Simulation summary

With DFT (PBE), we obtain for neutral Ga_{As} (next to 1 Al, 2 Ga and 1 In) in ordered In0.2Ga0.6Al0.2As [P1, #1] (30-atom simulation cell) (remark: doubtful) a net spin moment of the cell of 0.155 μB and a largest spin moment on one atom of 0.017 μB. With HSE06@PBE, we obtain for the (11-20) surface of BeZnSe2 [P3m1] (3.9 Å film) an ionization energy of 6.93 eV. Calculations on the (110) facet of manganese metal (Mn) [Fm-3m, #225] (t_film = 5.0 Å) with DFT (PBE) (remark: doubtful) yield a density of states within about 0.2 eV of the Fermi level of 2.087 states/eV per atom. With DFT (PBEsol), we obtain for HfNb8N9 (hafnium niobium nitride) [I41md, #109] (far configuration) an interaction energy of the pair (negative for attraction) of 0.038 eV. With SCAN, we obtain for the (100) facet of Co2HfSi2 (cobalt hafnium silicide) [I4/mmm, #139] (t_film = 7.4 Å) a work function of 4.68 eV. With DFT (PBEsol), we obtain for WGeSi(110) [I4mm, #107] (t_film = 9.2 Å) a surface energy of 2.22 J/m². Calculations on ordered Ge0.5Si0.5O2(110) [C2221, #20] (t_film = 5.1 Å) with HSE06 hybrid DFT yield a theoretical smallest direct gap of 6.008 eV. Calculations on a neutral B vacancy in SrB6 [Pm-3m] (56-atom cell, B-rich) with r2SCAN meta-GGA (remark: doubtful) yield a formation energy of 4.86 eV. Calculations on orthorhombic tridymite (silicon dioxide) [C2221, #20] with DFT (PBE) yield a volume of 15.7 Å³ per atom. Experiment gives SiO2 (C2221) a volume of 15.08 Å³/atom (diffraction). Calculations on ordered Sr1.5Ca0.5PbTiO6 [P-4, #81] with DFT (PBEsol) yield an electron effective mass of 0.40 electron masses. Calculations on rutile stannic oxide(110) [P42/mnm, #136] (t_film = 13.5 Å) with DFT-LDA yield an ionization energy of 7.72 eV. In experiments on SnO2 (rutile, P42/mnm), the ionisation energy is 8.5 eV. Calculations on fluorite-type cobalt disilicide(110) (t_film = 11.4 Å) with DFT (PBE) yield a work function of 4.86 eV. In the lab, CoSi2 (Fm-3m) shows a work function of 4.4 eV.